DFT results

NH4IO3 (space group R3m) / DFT-HSE06 / calculated E_gap: 4.31 eV
Li3In (space group #166) / DFT-PBE / density ρ: 3.06 g cm⁻³ / energy above the convex hull of competing phases: 1 meV atom⁻¹ / E_coh per atom: 2.04 eV/atom / electronic density of states at the Fermi level N(EF): 0.29 per eV per atom
Fe2CrO4F2 (space group #136) / r2SCAN+rVV10 (remark: the magnetic order is undecided) / net spin moment: 0.00 Bohr magnetons per atom
NaOs2P2 (space group #139) / r2SCAN+rVV10 / heat of formation: -0.39 eV/atom
Li2MnSnS4 (space group #7) / DFT-r2SCAN / V/N: 22.1 A^3/atom
Na2AuSb (space group #63) / DFT-r2SCAN / density ρ: 5.89 g cm⁻³ / energy above the convex hull of competing phases: -51 meV atom⁻¹ / E_coh per atom: 2.58 eV/atom
Zn2FeO3 (space group Cmc21) / DFT-HSE06 / calculated E_gap: 0.75 eV
chalcopyrite ZnGeSb2 / DFT-r2SCAN / net spin moment: 0.00 Bohr magnetons per atom
CaSmNiFeO6 (space group #7) / r2SCAN+U / heat of formation: -2.35 eV/atom
Ba2MgH6 (space group #164), species: H2 / DFT-r2SCAN / mean ΔE for complete H2 loss: 1.66 eV per molecule / total releasable H2 content by weight: 1.98 %
Fe2TaIn (space group #225) / DFT-r2SCAN / elastic shear modulus: 89 GPa / E: 224 GPa
LaCo2 (space group #63) / DFT-PBE / net spin moment: 0.00 Bohr magnetons per atom
Mg2GeSe4 (space group #82) / HSEsol / calculated E_gap: 2.59 eV [measured: Mg2GeSe4 (orthorhombic, Pnma): band gap = 2.02 eV (single crystal)]
Cr2TaWO8 (space group #44) / DFT-HSE06 / calculated E_gap: 1.66 eV
B8O9S3 (space group P1) / DFT-PBE / net spin moment: 0.00 Bohr magnetons per atom
TlSbSe2 (space group #2) / r2SCAN+rVV10 / density ρ: 6.99 g cm⁻³ / energy above the convex hull of competing phases: 7 meV atom⁻¹ / E_coh per atom: 3.02 eV/atom
SrFeTeO6 (space group C2) / r2SCAN+U (remark: the magnetic order is undecided) / maximum local magnetic moment: 3.40 μB / saturation magnetization: 0.38 T / E(lowest non-FM order) − E(FM): 0.0 meV per magnetic atom
LaRhAsO (space group #129) / DFT-PBEsol / density ρ: 7.86 g cm⁻³ / electronic density of states at the Fermi level N(EF): 0.51 per eV per atom
Zr2Os3Ir (space group #194) / DFT-PBE / V/N: 17.0 A^3/atom
GdIr4B5 (space group #81) / DFT-r2SCAN / net spin moment: 0.00 Bohr magnetons per atom
LaPtGeH (space group #109) / DFT-PBE / density ρ: 9.61 g cm⁻³ / energy above the convex hull of competing phases: 49 meV atom⁻¹ / E_coh per atom: 4.76 eV/atom / electronic density of states at the Fermi level N(EF): 0.60 per eV per atom
BiCrOS2 (space group #62) / DFT-PBE / density ρ: 6.44 g cm⁻³ / energy above the convex hull of competing phases: 124 meV atom⁻¹ / E_coh per atom: 4.02 eV/atom
CsInS2 (space group #82) / DFT-PBE / net spin moment: 0.00 Bohr magnetons per atom
KPt4As2 (space group #38) / DFT-r2SCAN / V/N: 22.4 A^3/atom
BaMgF4 (space group #36) / DD-r2SCANH with spin-orbit coupling / calculated E_gap: 12.59 eV [measured: optical gap = 9.5 eV (absorption onset from transmission and excitation spectra)]
TiTaNi4 (space group #123) / DFT-r2SCAN / net spin moment: 0.00 Bohr magnetons per atom
MnSiF6 (space group #163) / r2SCAN+U (remark: the magnetic order is undecided) / maximum local magnetic moment: 4.31 μB / saturation magnetization: 0.00 T / E(lowest non-FM order) − E(FM): -0.5 meV per magnetic atom
BaBe2As2 (space group #140) / DFT-r2SCAN / heat of formation: -0.72 eV/atom
Hg2WO4 (space group #7) / r2SCAN+U / V/N: 15.9 A^3/atom
CsMnCl3 (space group #166) / r2SCAN+U+rVV10 / net spin moment: 0.00 Bohr magnetons per atom
RbAu(CN)2 (space group #166) / DFT-r2SCAN / net spin moment: 0.00 Bohr magnetons per atom
Ce3Tl (space group Pm-3m) / DFT-PBE / density ρ: 9.06 g cm⁻³ / energy above the convex hull of competing phases: -2 meV atom⁻¹ / E_coh per atom: 3.91 eV/atom / electronic density of states at the Fermi level N(EF): 2.93 per eV per atom